Calculations on Cd2ZnS2Se [P3m1] (+2.25% (0001) biaxial strain) with GGA-PBEsol yield a volume of 24.6 Å^3/atom.

Calculations on Ga4TeSe3 [P-3m1] (ordering with P-3m1 symmetry, 0% of pairs unlike) with r²SCAN+D3(BJ) yield a volume of 25.9 Å^3/atom.

Calculations on Pb2HfNbO6 [P4mm] (at 9 GPa) with GGA-PBE yield a volume of 13.3 Å^3/atom.

Calculations on AgIn [P-6m2] (-2% (11-20) biaxial strain) with MACE-MPA-0 (machine-learned potential) yield a volume of 21.0 Å^3/atom.

With rSCAN, we obtain for BaSrTi2O6 [P4mm] (+1.5% (001) biaxial strain) a volume of 12.6 Å^3/atom.

With GFN1-xTB (tight binding), we obtain for HfTi3O8 [Cm] (-1.2% (010) biaxial strain) a volume of 11.1 Å^3/atom.

With MACE-MPA-0 (machine-learned potential), we obtain for CsCl-type RhIn [Pm-3m] a volume of 17.0 Å^3/atom. In the lab, it shows a volume of 16.32 Å³/atom (diffraction).

With DFT-LDA, we obtain for GaAl2Sb3 [I-4m2] a volume of 28.2 Å^3/atom.